First-principles data

tetragonal germanium disulfide(110) (I-42d, tetragonal), slab thickness = 11.8 Å / HSE06@PBE / calculated minimum direct energy gap: 3.169 eV
TiNbO4(100) (I-4m2, tetragonal), slab thickness = 5.9 Å / GGA-PBEsol / vacuum work function: 3.49 eV
Hf2CSn MAX phase (P63/mmc), neutral Hf vacancy, 32-atom cell, from the pure elements / LAK (remark: doubtful: it includes the strain energy of another functional's geometry) / formation energy: 3.28 eV
LiAlPI (R3m), Zn substituting for Li, 25% Zn / PBE+D4 / density of states within about 0.4 eV of the Fermi energy: 0.248 states/eV per atom
Zr3S2Se4 (P-3m1, trigonal) / LDA / calculated largest energy gap near the Fermi level: 0.260 eV / calculated gap between the highest occupied and lowest unoccupied levels: 0.260 eV
Sn2GeSi7 (Imm2, orthorhombic), neutral vacancy on the silicon sublattice (site 3 of 7), 30-atom cell, μi = μi(pure element) / GGA-PBEsol / formation energy: 1.40 eV
Sn2SSeTe2 (P3m1, trigonal), neutral vacancy on the tellurium sublattice (site 2 of 2), 24-atom simulation cell / SCAN / density of states within about 0.4 eV of the Fermi energy: 0.354 states/eV per atom
cubic zirconium nitride, neutral vacancy on the zirconium sublattice, in the nitrogen-rich limit, using a cell of 32 atoms / LDA (remark: doubtful: it includes the strain energy of another functional's geometry) / formation energy: -0.28 eV
B3 aluminum antimonide / r²SCAN / V/N: 29.6 Å3/atom; vs lab value: volume 28.86 Å³/atom (diffraction)
ScVB2 (Pmn21), (100) surface, 4.6 Å film / PET-OMAD-S (machine-learned potential) / surface energy per unit area: 2.71 J/m^2
ZrGeSi4O12 (C222, orthorhombic) / r²SCAN / V/N: 15.7 Å3/atom
Na3Bi (sodium bismuthide) (Fm-3m, cubic), (110) facet, slab thickness = 10.7 Å / PET-OMat-S (machine-learned potential) / surface energy per unit area: 0.29 J/m^2
1T-platinum diselenide (P-3m1, trigonal), 2D sheet, layer count 3 / rev-vdW-DF2 / density of states within about 0.2 eV of the Fermi energy: 0.209 states/eV per atom
HfTiN2 (P4/mmm), (110) surface, 4.3 Å film / r²SCAN / vacuum work function: 2.65 eV
HgZnS2 (P3m1, trigonal), substitutional phosphorus on the sulfur site (site 1 of 6), site fraction 1/18 / r²SCAN / substitutional energy: 1.65 eV
thortveitite-type indium disilicate / GGA-PBE / separation of the closest pair of atoms: 1.625 Å
ZrNbCN (P4/mmm, tetragonal) / r²SCAN+rVV10 / density of states within about 0.4 eV of the Fermi energy: 0.371 states/eV per atom
ZrTi3S5O3 (Amm2, orthorhombic) / MACE-MPA-0+D3(BJ) (machine-learned potential) (remark: doubtful: the cell and its end members may not have kept one structure) / ΔH_mix relative to ZrTi3O8 (Cmmm) and ZrTi3S8 (Cmmm): 111.0 meV per atom
Hg3AsSe3SI (P6_3mc, hexagonal), 2D sheet, layer count 2 / PBEsol+D3(BJ) / calculated VBM–CBM gap: 1.44 eV
GaAlS3 (Cm), (010) surface, 3.6 Å film / PBE+D3(BJ) / electron affinity χ: 3.96 eV
alpha-lithium gallate(11-20), slab thickness = 5.8 Å / HSE06@PBE / calculated minimum direct energy gap: 4.185 eV; vs lab value: bulk LiGaO2 (orthorhombic, Pna21): band gap 5.6 eV
Hf3SnO8 (I-42m) / MACE-MPA-0+D3(BJ) (machine-learned potential) (remark: doubtful: the cell and its end members may not have kept one structure) / ΔH_mix relative to HfO2 (P42/nmc) and SnO2 (P42/nmc): 7.916 meV per atom
VMoH (Cm) / SevenNet-0 (machine-learned potential) / formation energy from the elements: -0.13 eV per atom
Ge3Si3N8 (R-3m, rhombohedral) / GGA-PBE / unit-cell edge length a: 5.676 Å / length of lattice vector c: 13.99 Å